First-principles data

Ag2P2O7 [C2/m, No. 12]; r2SCAN meta-GGA (remark: without LO-TO splitting); highest-frequency Γ mode without LO–TO splitting 1111 cm⁻¹
InAl2 [C2/m]; HSE06 hybrid DFT (remark: doubtful: it relaxed to a cell whose proportions differ from the given one's by over 8%; without LO-TO splitting); highest-frequency Γ mode without LO–TO splitting 244 cm⁻¹
CdCN2 [R-3m, No. 166], [11-20] axis strained uniaxially by -1.5%; GGA-PBEsol (remark: without LO-TO splitting); highest-frequency Γ mode without LO–TO splitting 2022 cm⁻¹
Mg2ZrO4 [C2/m, No. 12]; PBEsol+U (remark: without LO-TO splitting); highest-frequency Γ mode without LO–TO splitting 705 cm⁻¹
Ta2Mn2Ir3Rh [Fmmm, No. 69]; r2SCAN meta-GGA (remark: without LO-TO splitting); highest-frequency Γ mode without LO–TO splitting 246 cm⁻¹
TaCo2B2 [I4/mmm, No. 139], (110) in-plane biaxial strain of -2.25%; GGA-PBEsol (remark: without LO-TO splitting); highest-frequency Γ mode without LO–TO splitting 745 cm⁻¹
Pd2Au [I4/mmm, No. 139]; GGA-PBEsol (remark: without LO-TO splitting); highest-frequency Γ mode without LO–TO splitting 196 cm⁻¹
YCuZn [Cmcm]; PET-OMAD-S (machine-learned potential) (remark: without LO-TO splitting); highest-frequency Γ mode without LO–TO splitting 193 cm⁻¹
gamma-Si3N4 [Fd-3m, No. 227], (111) in-plane biaxial strain of +2%; non-SCC DFTB (tight binding) (remark: without LO-TO splitting); highest-frequency Γ mode without LO–TO splitting 762 cm⁻¹; vs experiment: unstrained Si3N4 (P63/m): highest zone-centre phonon = 1047 cm⁻¹ (Raman)
Sb3AlN3P [P3m1, No. 156]; r2SCAN meta-GGA (remark: without LO-TO splitting); highest-frequency Γ mode without LO–TO splitting 646 cm⁻¹
ordered Al0.5In0.5P0.25As0.25Sb0.5 [Fmm2, No. 42], +2% strain along [100], no Poisson relaxation; GGA-PBEsol (remark: without LO-TO splitting); highest-frequency Γ mode without LO–TO splitting 343 cm⁻¹
HfTaCu [P4/nmm, No. 129]; r2SCAN meta-GGA (remark: without LO-TO splitting); highest-frequency Γ mode without LO–TO splitting 180 cm⁻¹
Ag3NbSe3Te [R3m, No. 160]; PET-OMAD-S (machine-learned potential) (remark: without LO-TO splitting); highest-frequency Γ mode without LO–TO splitting 280 cm⁻¹
ordered ZnGeP1.5As0.5 [C2, No. 5]; PET-OMAD-S (machine-learned potential) (remark: without LO-TO splitting); highest-frequency Γ mode without LO–TO splitting 375 cm⁻¹
L21 ScCu2In, (001) in-plane biaxial strain of -2%; GGA-PBEsol (remark: without LO-TO splitting); highest-frequency Γ mode without LO–TO splitting 247 cm⁻¹
Sr3Ga2SnSi [Imm2, No. 44], applied [001]–[100] shear of +1.5%; r2SCAN meta-GGA (remark: without LO-TO splitting); highest-frequency Γ mode without LO–TO splitting 269 cm⁻¹
Mn2PtGe [P4/mmm, No. 123]; PET-OMat-S (machine-learned potential) (remark: without LO-TO splitting); highest-frequency Γ mode without LO–TO splitting 255 cm⁻¹
Ta2Nb2CN [P-3m1, No. 164]; HSE06 hybrid DFT (remark: without LO-TO splitting); highest-frequency Γ mode without LO–TO splitting 672 cm⁻¹
Pt3In4 [Cmmm, No. 65]; PET-OMAD-S (machine-learned potential) (remark: without LO-TO splitting); highest-frequency Γ mode without LO–TO splitting 185 cm⁻¹
PtPd2 [Cmcm], -3% uniaxial strain along [001]; GGA-PBEsol (remark: without LO-TO splitting); highest-frequency Γ mode without LO–TO splitting 228 cm⁻¹
Sr2TiAlO6 [Fm-3m]; GGA-PBEsol (remark: without LO-TO splitting); highest-frequency Γ mode without LO–TO splitting 777 cm⁻¹
Rb2KAu3Bi2 [R-3m, No. 166], under 2 GPa pressure; GGA-PBEsol (remark: without LO-TO splitting); highest-frequency Γ mode without LO–TO splitting 166 cm⁻¹
ordered Sc0.5In0.5N [Pmmn, No. 59]; GGA-PBEsol (remark: without LO-TO splitting); highest-frequency Γ mode without LO–TO splitting 567 cm⁻¹
SnSiP2 [I-42d], on the lattice of ZnSiP2; r2SCAN meta-GGA (remark: without LO-TO splitting); highest-frequency Γ mode without LO–TO splitting 574 cm⁻¹